DFT results

| compound | space group | system | theory | remark | result | observed |
|---|---|---|---|---|---|---|
| monoclinic Rh-Co-Ni compound RhCo₄Ni | Cm, #8 | +3% (001) biaxial strain | PW91 | - | electronic DOS in a window of about ±0.2 eV centered on the Fermi energy 1.032 states/eV per atom; electron spin polarization in an energy window around E_F -62.61 %; highest spin moment of any atom 1.769 Bohr magnetons | - |
| orthorhombic AlB₅N₆ | Amm2, #38 | at p = 2 GPa | GFN1-xTB (tight binding) | - | volume 9.6 A^3/atom | - |
| trigonal Hg₂STe | P3m1, #156 | -2% (0001) biaxial strain | DFT (PBEsol) | - | total energy per atom referenced to zero strain 6.139 meV atom⁻¹; direction-averaged in-plane stress σ_ip (positive for tension) -1.556 GPa | - |
| Hf2Nb2VC5 | R3m | at 3 GPa | DFT (PBEsol) | - | volume 10.9 A^3/atom | - |
| trigonal CaZn₂PSb | P3m1, #156 | - | DFT (PBEsol) | - | enthalpy of formation -0.52 eV per atom | - |
| hexagonal scandium yttrium aluminum oxide Sc₂YAlO₆ | P6̄m2, #187 | - | SevenNet-0 (machine-learned potential) | - | enthalpy of formation -3.25 eV per atom | - |
| orthorhombic TiSiO₄ | Cmmm, #65 | - | revPBE | - | directional harmonic mean hole mass ⟨1/m_h*⟩⁻¹ 1.845 m0 | - |
| orthorhombic Nb₂AsP | Imm2, #44 | [100] axis strained uniaxially by +1% | TPSS | - | calculated energy band gap 0.00 eV | - |
| In2GaAlSe6 | P-6m2 | - | DFT (PBEsol) | - | volume 24.3 A^3/atom | - |
| tetragonal lead zirconium oxide PbZrO₃ | P4mm, #99 | - | DFT-LDA | - | calculated density 8.167 g/cm3; nearest-neighbor distance averaged over all atoms 2.121 Å; length of lattice vector a 4.085 Å; c 4.222 Å; average distance from the Zr site to its 5 nearest neighbors 2.050 Å | PbZrO3 (Pbam): density 8.3 g/cm³ |
| orthorhombic Re-Fe-Pt compound Re₃Fe₃Pt₂ | Amm2, #38 | - | DFT (PBE) | - | electronic DOS in a window of about ±0.2 eV centered on the Fermi energy 0.801 states/eV per atom; electron spin polarization in an energy window around E_F 45.23 %; highest spin moment of any atom 1.742 Bohr magnetons | - |
| trigonal indium gallium antimonide InGaSb₂ | P3m1, #156 | -3.6% strain along the [112̄0] axis, no transverse cell relaxation | DFT (PBEsol) | - | calculated energy band gap 0.00 eV | unstrained Ga0.5In0.5Sb (alloy, F-43m): band gap 0.43 eV |
| Al2AsSb | R3m | - | HSE06@PBE | - | calculated energy band gap 1.08 eV | - |
| trigonal magnesium cadmium sulfide MgCdS₂ | P3m1, #156 | - | DFT (PBE) | - | static dielectric constant 8.2 | - |
| cubic Be-Mo compound Be₂Mo | Fd3̄m, #227 | at p = 9 GPa | DFT (r2SCAN) | - | volume 10.0 A^3/atom | - |
| cubic Mn-Cr-Al compound MnCrAl₂ | Fm3̄m, #225 | - | DFT-LDA | - | B_0 167 GPa | - |
| Ti2InCN2 | Cm | -1% uniaxial strain along [100] | DFT (PBE) | - | volume 11.1 A^3/atom | - |
| rhombohedral lithium vanadium niobium oxide Li₂VNbO₆ | R3̄, #148 | - | TPSS | doubtful | electron band mass 0.58 m0 | - |
| tetragonal magnesium cadmium manganese telluride MgCd₂Mn₃Te₆ | P4/mmm, #123 | - | MACE-MPA-0 (machine-learned potential) | - | B_0 47 GPa | - |
| orthorhombic sodium vanadium oxide NaV₂O₅ | Pmmn, #59 | - | DFT (PBEsol) | - | volume 12.2 A^3/atom | volume 12.12 Å³/atom (diffraction) |
| Sn2GeS3 | P-3m1 | - | DFT (PBE) | - | length of lattice vector a 4.037 Å; c 9.921 Å; calculated density 4.818 g/cm3; nearest-neighbor distance averaged over all atoms 2.836 Å | - |
| monoclinic WMoS₂Se₂ | Cm, #8 | -1.5% (100) biaxial strain | r²SCAN+D3(BJ) | - | volume 18.8 A^3/atom | - |
| antiferrodistortive SrTiO₃ | - | -3.6% biaxial strain in (001), no Poisson relaxation | DFT (PBE) | without LO-TO splitting | top zone-centre optical mode 863 cm⁻¹ | unstrained SrTiO3 (cubic perovskite, Pm-3m): highest zone-centre phonon 546.1 cm⁻¹ (single crystal, 300 K, FTIR reflectivity) |
| orthorhombic W₂O₃S₃ | Cmm2, #35 | - | PET-OMat-S+D3(BJ) (machine-learned potential) | doubtful: it relaxed to a cell whose proportions differ from the given one's by over 8%; without LO-TO splitting | top zone-centre optical mode 935 cm⁻¹ | - |
| trigonal cadmium mercury tin sulfide CdHgSn₂S₄ | P3m1, #156 | - | PET-OMat-S (machine-learned potential) | doubtful: it relaxed to a cell whose proportions differ from the given one's by over 8% | elastic stiffness constant C44 7.49 GPa | - |
| trigonal tantalum niobium nitride TaNbN | P3m1, #156 | - | DFT-LDA | - | volume 13.1 A^3/atom | - |
| monoclinic rhodium silicide RhSi | P2₁/c, #14 | -2.25% (001) biaxial strain | SCAN | - | calculated energy band gap 0.00 eV | - |
| tetragonal SrCaZrTiO₆ | I4̄, #82 | [100] axis strained uniaxially by +2% | hybrid DFT (HSE06) | - | calculated energy band gap 4.47 eV | - |
| 14H-SiC | P3m1 | -0.75% biaxial strain in the (10-10) plane | DFT (PBE) | - | c 35.16 Å; calculated density 3.212 g/cm3; nearest-neighbor distance averaged over all atoms 1.886 Å; shortest center-to-vertex distance in the C coordination polyhedron 1.886 Å; longest C bond length in the first coordination shell 1.894 Å; strain component in the direction normal to (101̄0) 0.248 % | unstrained SiC (P3m1): a = 3.08, c = 35.277 Å (diffraction); unstrained SiC (hexagonal, P63mc): density 3.2 g/cm³ (300 K) |
| zinc blende GaN | F4̄3m, #216 | [001] axis strained uniaxially by +2.4% | DFT (PBE) | - | wavenumber of the lowest-lying optical phonon at the Brillouin zone centre (negative if imaginary) 503.9 cm⁻¹ | - |
| epsilon-InSe | - | -2.4% (0001) biaxial strain | DFT-LDA | - | volume 27.4 A^3/atom | - |
| orthorhombic SnGeSi | Imm2, #44 | [100] axis strained uniaxially by +1% | DFT (PBE) | doubtful | electronic DOS in a window of about ±0.2 eV centered on the Fermi energy 0.079 states/eV per atom | - |